DFT results

* InSc₅N₆ (C2/m), (010) surface plane, 14.5 Å film: DFT-PBE calculated energy band gap 0.53 eV
* ordered Si₀.₅Ge₀.₅ (P-6m2), (11-20) surface plane, 7.8 Å film, hydrogen-capped: PBEsol0 calculated energy band gap 2.78 eV; vs measured: Si0.5Ge0.5 (alloy, amorphous): optical gap 1.43 eV (film, hydrogenated a-Si,Ge:H, about 50 at.% Ge, magnetron sputtered, Tauc plot)
* zincblende AlAs: PW91 cell volume per atom 23.5 Å³/atom; vs measured: volume 22.67 Å³/atom (diffraction)
* YPtSb (F-43m), Hf substituting for Y, 1 in 8: MACE-MPA-0+D3(BJ) (machine-learned potential) substitutional energy 0.67 eV
* Zn₅Cd (P-6m2), indium dopant on a zinc site (site 3 of 3), 1 in 20: DFT-PBE DOS within ~0.4 eV of EF 0.321 states/eV per atom
* Ni₂ScSi₂ (I4/mmm), neutral silicon-on-nickel antisite, 25-atom cell: DFT-PBE average displacement of first-nearest-neighbor atoms away from the defect site 0.122 Å, largest host-atom relaxation distance 0.122 Å
* α-AlNaO₂, (11-20) surface plane, 4.3 Å film: DFT-r2SCAN calculated energy band gap 2.96 eV
* AsTaO₄ (Pnna): DFT-PBE (remark: doubtful) electron band mass 0.89 mₑ
* δ-ZnCl₂, (100) surface plane, 9.6 Å film: DFT-PBEsol ionization potential (IP) 7.12 eV
* CoSi2 (R-3m), Pt substituting for Co, under -1% of biaxial strain in the (111) plane, 1 in 8: DFT (LDA) DOS within ~0.4 eV of EF 0.314 states/eV per atom
* Pb₃Sr₂ (P4/mbm), (100) surface plane, 12.6 Å film: MACE-MPA-0 (machine-learned potential) γ_surf 0.47 J m-2
* ordered Hg₀.₅Zn₀.₅S (P3m1): HSEsol calculated largest Eg near the Fermi energy 0.915 eV, calculated HOMO-LUMO gap 0.915 eV
* Mo₃CrC₂N₂ (P-6m2), (11-20) surface plane, 5.6 Å film: DFT-PBEsol (remark: doubtful) DOS within ~0.2 eV of EF 0.787 states/eV per atom
* ordered Mg₀.₅Zn₀.₅O (R3m), (11-20) surface plane, 6.5 Å film: PBE+D3(BJ) ionization potential (IP) 5.29 eV
* AlB₅N₆ (R3), oxygen dopant on a nitrogen site (site 2 of 4), 1 in 24: DFT-PBEsol lattice constant a 4.589 Å, unit-cell edge length c 13.08 Å, mean distance between the dopant and its 3 nearest neighbours 1.572 Å, volume change per atom 0.548 %
* Y₄O₄TeSe (Cmmm): DFT-PBE transverse elastic wave velocity in the polycrystal 2.470 km/s, θD^el 310.2 K
* ZnCs₃Br₅ (I4/mcm), copper dopant on a zinc site, 1 in 4: DFT (LDA) total magnetization of the cell 1 μB, maximum spin magnetic moment on a single atom 0.372 μB
* ZrS₂, neutral zirconium vacancy in a sheet, 36-atom cell: DFT-PBEsol EA 5.30 eV
* BiNaS₂ (R-3m), (11-20) surface plane, 6.0 Å film: DFT-PBEsol mean NN distance 2.758 Å, film thickness measured between the outermost atomic centers 3.869 Å, closest atom–atom distance 2.692 Å
* Ca₂NH (P-3m1), carbon dopant on a nitrogen site, 1 in 9: RPBE+D3 (remark: doubtful: it includes the strain energy of another functional's geometry) substitutional energy 3.82 eV
* SnF₂ (Fm-3m): DFT-PBEsol cell volume per atom 16.2 Å³/atom; vs measured: SnF2 (P212121): volume 18.11 Å³/atom (diffraction)
* ferroelectric LiTaO3 (R3c), (11-20) surface, 10.3 Å film: DFT-PBE ionization potential (IP) 6.79 eV
* ordered In₀.₇₅Ga₀.₂₅As (P3m1): DFT-PBEsol (remark: doubtful: the cell and its end members may not have kept one structure) mixing enthalpy with respect to P63mc InAs and P63mc GaAs 21.60 meV per atom
* Cd₄As₂S (P3m1), (11-20) surface plane, 6.7 Å film: PET-OMat-S (machine-learned potential) γ_surf 0.19 J m-2